First-principles data

Ga$_{3}$BP$_{4}$ (P$\bar{4}$m2), +1.5% (001) biaxial strain by HSE06 => calculated smallest direct gap 1.373 eV, total energy per atom referenced to zero strain 4.485 meV/atom, avg. in-plane stress (+ = tension) 2.615 GPa
Pb$_{2}$ScNbO$_{6}$ (P4/mmm) by LDA+SOC => calculated smallest direct gap 1.387 eV; vs experiment: Pb2ScNbO6 (alloy, Pm-3m): band gap 3.2 eV (optical absorption edge)
beta-Ga$_{2}$O$_{3}$ (C2/m), -2% (001) biaxial strain by HSE06 => calculated smallest direct gap 4.463 eV; vs experiment: unstrained Ga2O3 (β, C2/m): smallest direct gap 4.9 eV (ARPES)
BeTe (F$\bar{4}$3m), uniaxially strained by -2.25% along [110] by HSE06 => calculated smallest direct gap 4.196 eV, total energy per atom referenced to zero strain 4.217 meV/atom, longitudinal stress in uniaxial tension (+) or compression (−) -2.662 GPa; vs experiment: unstrained BeTe (F-43m): smallest direct gap 4.1 eV (298 K)
SrC$_{2}$N$_{2}$Se$_{2}$ (C2/c) by PBEsol => calculated smallest direct gap 3.267 eV
scheelite-type SrMoO$_{4}$, +3% (100) biaxial strain by vdW-DF2 => calculated smallest direct gap 3.741 eV
GeSSe (P$\bar{3}$m1) by r2SCANh => calculated smallest direct gap 1.351 eV
ScInW$_{2}$O$_{8}$ (P$\bar{3}$m1), pressurized to 4 GPa by PBEsol => calculated smallest direct gap 2.600 eV